{"formula": "Tl3AsS3", "sg": "R3m", "lab value": "volume 26.41 Å³/atom (diffraction)", "xc": "vdW-DF-cx", "volume [Å³ per atom]": 26.0}
{"formula": "ordered Mg₀.₅Zn₀.₅O", "sg": "C2/m", "case": "at 4 GPa", "xc": "PBEsol", "volume [Å³ per atom]": 9.3}
{"formula": "Cs₃RbOI₂", "sg": "Immm", "case": "biaxial ε∥ = +1%, (001) plane", "xc": "HSE06", "lattice constant a [Å]": 5.793, "lattice constant b [Å]": 5.965, "lattice constant c [Å]": 19.04, "density [g/cm³]": 3.805, "mean distance to the nearest neighbour [Å]": 3.149, "shortest distance from Rb to its first shell of neighbours [Å]": 2.897}
{"formula": "WHfS₂Te₂", "sg": "P3̄m1", "xc": "LDA", "density of states within about 0.4 eV of the Fermi level [states/eV per atom]": 0.470}